Benchmark for C18H18O5 (C2)

Volume. Calculations give 8.79 Å³/atom with r2SCAN+rVV10. Measurements give 9.27 Å³/atom (298 K, diffraction).